Simulation summary

rhombohedral HgGa4Sb4Te (R3m) by r2SCAN => lattice thermal conductivity along the most conductive direction at 300 K (BTE, r2SCAN) 4.81 W m-1 K-1
WMn2B4 (Immm) by PBEsol => average volume per atom 8.3 A^3/atom
Sc2Cu5Ga3 (R-3m), (0001) surface by r2SCAN => specific surface energy 1.24 J m-2
cubic ordered W0.875Mo0.125 (Im-3m) by r²SCAN, for the best-conducting or the mean polarisation (remark: above a zero of ε1 at 1.46 eV that is too damped to count) => energy ħω_pl of the lowest plasma resonance (highest-conductivity or mean polarisation) 15.72 eV
orthorhombic Al2SnO5 (Pnnm) by HSE06 => calculated E_gap 4.37 eV
AgZn2BO4 (I-42m) by r²SCANh => calculated smallest direct gap 2.78 eV, calculated density 6.31 g/cm3, E_hull (compound itself excluded from the hull) 43 meV per atom
hexagonal ScMgIn (P-62m) by r²SCAN+rVV10 => average volume per atom 22.6 A^3/atom
rhombohedral AlAsO3 (R-3) by r2SCAN => calculated density 3.81 g/cm3, E_hull (compound itself excluded from the hull) -3 meV per atom, cohesion energy 5.28 eV per atom
rock-salt ScN (Fm-3m) by r²SCAN, Reuss's bound at 300 K => bulk modulus (Reuss bound) at 300 K calculated with r²SCAN 205.2 GPa [experimental value: bulk modulus 221 GPa (powder, synchrotron XRD in a diamond anvil cell to 53.9 GPa)]
SrLaGa3 (Cmcm) by r2SCAN => calculated density 5.42 g/cm3, E_hull (compound itself excluded from the hull) 11 meV per atom, cohesion energy 3.53 eV per atom, density of states at the Fermi level 0.51 per eV per atom
orthorhombic GdMnO3 (Pnma) by r2SCAN => average volume per atom 11.6 A^3/atom [experimental value: volume 11.59 Å³/atom (diffraction)]
orthorhombic YNiAl4 (Cmcm) by PBEsol => formation energy from the elements -0.57 eV per atom [experimental value: formation enthalpy -327 kJ/mol, or -0.5649 eV/atom (high-temperature direct synthesis calorimetry)]
hexagonal Nb3AlC2 (P6_3/mmc) by r²SCAN, intrinsic part, bands filled at 300 K => σSH (r2SCAN, spin ∥ spin current) 104 ħ/e S/cm, spin Hall conductivity (r2SCAN) -261 ħ/e S/cm
orthorhombic ErBiCl6 (Amm2), (104) surface plane by r²SCAN+rVV10 => specific surface energy 0.19 J m-2
Mg5Sn2 (P42/mnm) by r²SCAN+rVV10 => calculated density 3.51 g/cm3, E_hull (compound itself excluded from the hull) 162 meV per atom, cohesion energy 2.35 eV per atom, density of states at the Fermi level 0.30 per eV per atom
YAl3C3 (P63/mmc) by r2SCAN => net magnetic moment μ 0.00 Bohr magnetons per atom
tetragonal ordered Cd0.2Zn0.8Se (I-4) by HSEsol => average volume per atom 23.3 A^3/atom
SnSi2O6 (C2/c) by r2SCAN => formation energy from the elements -2.59 eV per atom
tetragonal Nb3Au2 (I4/mmm) by r2SCAN => RMS Fermi velocity vF,rms 4.26 10⁵ m/s, plasma frequency ωp along a 4.52 eV, plasma frequency along the b axis 4.52 eV, c-axis plasma energy ħω_p 3.53 eV
orthorhombic CaAu (Cmcm) by r²SCAN+rVV10 => net magnetic moment μ 0.00 Bohr magnetons per atom
wurtzite ZnTe (P6_3mc), temperature: 600, bands: hse06, carriers: holes, doping: 19 by strained cells' levels (r²SCAN, without spin-orbit coupling) => hole deformation potential 2.4 eV
tetragonal YCo2Si2 (I4/mmm) by r2SCAN => frequency increase Δω of the highest Raman mode on a linear contraction of 1% 27.1 cm^-1
cubic TiV2O4 (Fd-3m), (100) surface plane by r²SCAN+rVV10 => specific surface energy 1.91 J m-2
stannite Cu2HgGeTe4 (I-42m), temperature: 300, mass of: Hg, mass: 112.4 by Boltzmann equation in r²SCAN+rVV10, with Hg's mass set to 112.4 (remark: without scattering by electrons) => r2SCAN Boltzmann-transport lattice thermal conductivity κ_lat at 300 K, averaged over x, y and z, with the mass of one element artificially changed 3.48 W m-1 K-1, r2SCAN Boltzmann-transport lattice thermal conductivity κl along the best-conducting direction at 300 K after mass substitution on one element 3.75 W m-1 K-1, lattice thermal conductivity along the least conductive direction at 300 K (BTE, r2SCAN, one element's atomic mass modified) 2.94 W m-1 K-1, ratio of maximum to minimum directional lattice thermal conductivity at 300 K from the Boltzmann transport equation with r2SCAN and an altered atomic mass for one element 1.28, r2SCAN BTE isotope-pure κph at T = 300 K, averaged over directions, with one element assigned a different mass 3.52 W m-1 K-1, BTE-calculated LTC along the a axis at 300 K using r2SCAN with one element assigned a different mass 3.75 W m-1 K-1
triclinic Gd3CuO6 (P-1), temperature: 300, grain: 50 by r²SCAN+U (remark: without scattering by spins) => lattice thermal conductivity along the most conductive direction at 300 K (BTE, r2SCAN+U) 4.12 W m-1 K-1, average lattice thermal conductivity of the isotopically pure crystal at 300 K (BTE, r2SCAN+U) 3.71 W m-1 K-1, κph,a (300 K, r2SCAN+U BTE) 4.02 W m-1 K-1, lattice thermal conductivity along the b axis at 300 K (BTE, r2SCAN+U) 3.97 W m-1 K-1, phonon thermal conductivity in the c direction at 300 K from the BTE with r2SCAN+U force constants 3.16 W m-1 K-1
Dy2GeCl2 (R-3m) by HSE06+D3 (remark: 4f moments left out) => net magnetic moment μ 0.00 Bohr magnetons per atom
HfW2O8 (C2/c) by r2SCAN => formation energy from the elements -2.69 eV per atom
tetragonal MoPt (P4/mmm) by r2SCAN => formation energy from the elements -0.28 eV per atom
B-phase VO2, (60-1) surface plane by r2SCAN => WF 4.99 eV [experimental value: VO2 (P21/c): work function 4.81 eV]
Cu4MnS4 (I-42m), (112) surface by r2SCAN => specific surface energy 0.47 J m-2
monoclinic ordered KSb0.5As0.5 (P2_1/c) by r²SCAN+rVV10 => net magnetic moment μ 0.00 Bohr magnetons per atom
orthorhombic BaPd2Ge (Pmmn) by r²SCAN+rVV10 => plasma frequency ωp along a 4.56 eV, plasma frequency along the b axis 4.71 eV, c-axis plasma energy ħω_p 0.99 eV, max. eigenvalue of the ωp tensor 4.71 eV